First-principles data

formula, space group, method, remark, result, lab value
Lu2Hf3O9, Cm, PBE, -, density 9.81 g/cm³; energy above competing phases 45 meV/atom; cohesive energy 7.42 eV/atom, -
KFe3TiO7, P312, r²SCAN+U, -, formation energy -2.15 eV/atom, -
CsBF4, P4/n, HSE06, -, calculated least direct gap 9.98 eV; density 3.43 g/cm³; energy above competing phases 17 meV/atom, "CsBF4 (barite type, Pnma): density = 3.305 g/cm³"
Ni7Ti2O11, P-1, r²SCAN+U, -, largest atomic moment 1.66 μB; magnetisation 0.00 T; lead of parallel spins over the best other order -81 meV per magnetic atom, -
Na2NiF6, P321, HSE06, -, calculated band gap 4.70 eV, -
Ag3AsI6, R3, HSE06, -, calculated band gap 2.30 eV, -
Cs2AgCuF5, I4mm, r²SCAN, -, density 5.21 g/cm³; energy above competing phases 47 meV/atom; cohesive energy 3.59 eV/atom, -
Cs4Cu4S5, Cmmm, r²SCAN, -, formation energy -0.80 eV/atom, -
TiO2(B), -, HSE06, -, volume 11.8 Å³/atom, TiO2 (P42/mnm): volume = 10.41 Å³/atom (diffraction)
EuMg(CO3)2, Pmc21, r²SCAN, the magnetic order is undecided, largest atomic moment 6.71 μB; magnetisation 0.74 T; lead of parallel spins over the best other order 0.0 meV per magnetic atom, -
InGaIr2S6, Fdd2, HSE06, -, calculated band gap 1.79 eV, -
Cs3EuAlTe4, P1, PBE, -, formation energy -1.05 eV/atom, -
YNi4Si2, I4/mcm, r²SCAN, -, density 6.81 g/cm³; energy above competing phases 81 meV/atom; cohesive energy 5.19 eV/atom; states at Fermi level 0.54 per eV per atom, -
Ta4FeNiB4, P4/mnc, "r²SCAN with spin-orbit coupling, self-consistent", -, self-consistent anisotropy constant K in r2SCAN -1.69 MJ/m³; self-consistent anisotropy energy per magnetic atom in r2SCAN -1.183 meV, -
CaNd2S2F4, I4/mmm, PBE, -, density 5.14 g/cm³; energy above competing phases -2 meV/atom, -
NbReO4, I41md, r²SCAN, -, largest altermagnetic splitting 0.74 eV; mean altermagnetic splitting 0.220 eV; lead of the best altermagnetic order over the best other 20.6 meV per magnetic atom, -
TlCu3S2, P-3m1, HSE06, -, volume 24.7 Å³/atom, -
Be2MnF6, I-42m, r²SCAN+U, -, calculated band gap 5.58 eV, -
Na2LiNb2O6, R-3, r²SCAN, -, calculated band gap 0.33 eV, -
Ca3AgRuO6, C2/c, r²SCAN, -, volume 13.0 Å³/atom, -
Na3CoO4, Pmn21, r²SCAN, -, density 2.75 g/cm³; energy above competing phases 54 meV/atom; cohesive energy 3.77 eV/atom, -
W3NiB3, Cmcm, r²SCAN, -, density 14.85 g/cm³; energy above competing phases -8 meV/atom; cohesive energy 7.17 eV/atom; states at Fermi level 0.28 per eV per atom, -
RbVMoCl6, P-6c2, r²SCAN+U+rVV10, the magnetic order is undecided, net magnetic moment 0.00 μB/atom, -
NaBiW2O8, P2/c, HSE06, -, net magnetic moment 0.00 μB/atom, -
blue gold (AuIn2), -, PBEsol, -, density 10.13 g/cm³; states at Fermi level 0.34 per eV per atom, density = 10.3 g/cm³
BeGaBS4, I-4, HSE06, -, calculated band gap 3.83 eV, -
GaSbO4, Cmmm, r²SCAN, -, formation energy -1.79 eV/atom, -
SrLuCuS3, Cmcm, r²SCAN+rVV10, -, volume 20.7 Å³/atom, "volume = 21.15 Å³/atom (298 K, diffraction)"
PdCl2, C2/m, r²SCAN+rVV10, -, density 4.34 g/cm³; energy above competing phases 40 meV/atom; cohesive energy 3.03 eV/atom, "PdCl2 (orthorhombic, Pnnm): density = 4 g/cm³ (291 K); PdCl2 (phase not stated): cohesive energy = 2.83 eV per atom (heats of formation)"
pyrite-type CoPS, -, PBE, -, shear modulus 127 GPa; Young's modulus 299 GPa, -
NaCuSe, P63/mmc, HSE06, -, calculated least direct gap 1.17 eV, -
NaAgAs2S4, P1, r²SCAN, -, formation energy -0.43 eV/atom, -